First-principles data

Formula & Space group & System & Theory & Remark & Result & experiment \\
\hline
Al2 Ga2 Rh3 & R3̄m & - & PBEsol & - & D(E) averaged from about 0.4 eV below to about 0.4 eV above EF 0.411 states/eV per atom & - \\
chalcopyrite AGSe & - & Cu dopant on a Ga site, 1 in 8 & PBEsol+D3(BJ) & doubtful & total magnetization of the cell 0.002 Bohr magnetons; max. atomic spin moment ms 0.000 Bohr magnetons & - \\
Ag2 S2 Se1 Sn1 & Cmc2₁ & (100) surface, 12.2 Å film & vdW-DF3-opt1 & - & electron affinity 4.67 eV & - \\
RuO2 & Pa-3 & Bi substituting for Ru, 1 in 8 & MS2 & - & D(E) averaged from about 0.4 eV below to about 0.4 eV above EF 0.536 states/eV per atom & - \\
Hg1 Te2 Zn1 & P6₃mc & Ga dopant on a Zn site, 1 in 8 & MACE-MPA-0 (machine-learned potential) & - & substitutional energy 0.62 eV & - \\
C5 Ta4 Ti1 & Immm & (001) surface, 7.8 Å film & PBEsol & - & surface energy γ 3.71 J m-2 & - \\
Cr2 O6 Te1 & - & (001) thin film, about 9 Å thick, with Se for the outermost O & rMGGAC & doubtful & work function Φ 4.84 eV & - \\
Si2Se & - & sheet & HSE06 & - & length of lattice vector a 3.599 Å; b-axis length 3.923 Å; height difference Δz between the highest and lowest atoms 6.987 Å & - \\
S4 Sn1 Zr1 & Pmn2₁ & isolated sheet, 1 layer & HSE06 & - & me* 0.31 m_e & - \\
2H-vanadium diselenide & - & neutral Se self-interstitial, 24-atom cell & r²SCAN+D3(BJ) & doubtful: the moment doesn't fit the electron count, so bands are partly filled on this k-mesh & total magnetization of the cell 4.729 Bohr magnetons; max. atomic spin moment ms 1.046 Bohr magnetons & - \\
BaTiO3 & C2/m & (001) surface, 6.0 Å film & rigid-ion Morse (force field) & - & surface energy γ 0.88 J m-2 & - \\
Ag4 Al1 In3 Sr2 & P4̄m2 & neutral In monovacancy (4-fold site), 30-atom cell, from the pure elements & r2SCAN & - & energy of formation 1.17 eV & - \\
In2VO5 & Cmcm & (001) surface, 10.3 Å film & r²SCAN+D3(BJ)-ATM & - & surface energy γ 0.77 J m-2 & - \\
F3 K1 Li2 & I4/mmm & neutral Li monovacancy, 54-atom cell & HSE06 & - & calculated widest gap in the density of states around EF 8.869 eV; calculated E_LUMO − E_HOMO 0.305 eV; total magnetization of the cell 1 Bohr magnetons; max. atomic spin moment ms 0.165 Bohr magnetons & - \\
S1 Te3 Ti2 & Pm & isolated sheet, 2 layers & HSE06+D3(BJ) & - & calculated band gap 0.00 eV & - \\
Ga2 Ir2 La1 Sr1 & P3̄m1 & - & SevenNet-0 (machine-learned potential) & - & bulk modulus K 76 GPa & - \\
Hf1 O8 Ti2 Zr1 & P2 & - & PBEsol & doubtful: the reference from which the result counts may be unsound & enthalpy of mixing ΔH_mix from the P2/c end members ZrTiO₄ and HfTiO₄ -5.999 meV atom⁻¹ & - \\
Bi2 Mg1 Te4 & R3̄m & isolated sheet, 2 layers & rVV10 & - & electron affinity 4.41 eV & - \\
Si2C & I41/amd & - & r2SCAN & - & length of lattice vector a 3.312 Å; lattice constant c 14.33 Å; density 2.882 g/cm^3; mean NN distance 1.942 Å; minimum interatomic distance 1.942 Å & - \\
Pd1 Zn2 Zr2 & P4/mbm & neutral Zr-on-Zn antisite defect, 30-atom cell, from the pure elements & r2SCAN & - & energy of formation 1.35 eV & - \\
Pb6 S5 Te1 & C2/m & neutral S monovacancy (site 2 of 3), 36-atom cell & r2SCAN & - & average nearest-neighbor outward relaxation at the defect site -0.067 Å; maximum atomic displacement in the host lattice 0.367 Å & - \\
Ni2Mo3O8 & P63mc & - & B1WC & - & calculated widest gap in the density of states around EF 2.365 eV; calculated E_LUMO − E_HOMO 2.365 eV; max. atomic spin moment ms 1.693 Bohr magnetons & band gap 1.7 eV (polar hexagonal A2Mo3O8 (kamiokite type), single crystal, optical transmittance), ordered moment 1.47 μB (hexagonal, polar honeycomb M2Mo3O8 type, single crystal, for Ni, 2 K, single-crystal neutron diffraction) \\
C1 Cr1 Ga1 Ta1 & P6̄m2 & neutral Cr monovacancy, 32-atom cell & r2SCAN & - & D(E) averaged from about 0.4 eV below to about 0.4 eV above EF 0.399 states/eV per atom; spin polarisation near the Fermi level 23.34 %; total magnetization of the cell 11.16 Bohr magnetons; max. atomic spin moment ms 1.940 Bohr magnetons & - \\
As2 La2 S1 Sc4 & Cm & - & r2SCAN & - & bulk modulus K 57 GPa & - \\